ReBe2BC (space group No. 194), spin-restricted
functional: r²SCAN
average volume per atom: 8.3 Å³/atom

Hf6CoIn (space group P4mm)
functional: r²SCAN
average volume per atom: 20.6 Å³/atom

HBO2 (space group No. 9)
functional: PBE0
average volume per atom: 7.0 Å³/atom
experimental value: HBO2 (P21/c): volume = 8.87 Å³/atom (diffraction)

ZrMn6Sn6 (space group P6/mmm)
functional: GGA-PBE
average volume per atom: 17.4 Å³/atom